First-principles data

formula, symmetry, system, measured, functional, result
Y₁₀ZnIn, "I4/mmm, no. 139", -, -, optB88-vdW, density of electronic states g(E) within roughly 0.4 eV on either side of the Fermi level 1.446 states/eV per atom
Cd₃HgS₃Te, "P3m1, no. 156", -, -, PET-OMAD-S (machine-learned potential), lowest zone-centre optic mode frequency (negative when imaginary) 23.12 1/cm
CoPdNi4, Cmmm, +0.75% biaxial strain in the (001) plane, -, r2SCAN meta-GGA, density of electronic states g(E) within roughly 0.2 eV on either side of the Fermi level 1.051 states/eV per atom; spin polarization ratio near the Fermi energy -71.47 %; largest atomic spin magnetic moment 2.104 Bohr magnetons; total energy per atom referenced to zero strain 0.002 meV per atom; avg. in-plane stress (+ = tension) 0.003 GPa
Ba₂In₃Si, "Amm2, no. 38", -, -, HSE06 hybrid DFT, cell volume per atom 34 Å³/atom
MoTlOCl4, C2, -, -, optB86b-vdW+U, magnetic moment 0.1 μB/atom
SrRhZn, "P6̄m2, no. 187", -, -, DFT (PBEsol), cell volume per atom 22 Å³/atom
KTaAs₂, "I4̄2d, no. 122", -, -, GW (G0W0 from PBEsol), theoretical Eg (direct) 1.264 eV
w-BN, "P6₃mc, no. 186", -, BN (F-43m): volume 5.91 Å³/atom (diffraction), PET-MAD-S 1.6 (machine-learned potential), cell volume per atom 6 Å³/atom
LiScAuAl, "F4̄3m, no. 216", -, -, PET-OMat-S (machine-learned potential), formation energy from the elements -0.7 eV per atom
AuAlS₂, "P2/c, no. 13", -, -, N12, cell volume per atom 18 Å³/atom
CuCN, "R3m, no. 160", lattice fixed to that of AgCN, -, revM06, theoretical Eg (direct) 6.761 eV
Pb₂Sn₂Se₂TeS, "Cm, no. 8", uniaxial strain ε = +0.8% along [010], -, DFT (PBEsol), total energy per atom referenced to zero strain 0.319 meV per atom; longitudinal stress in uniaxial tension (+) or compression (−) 0.455 GPa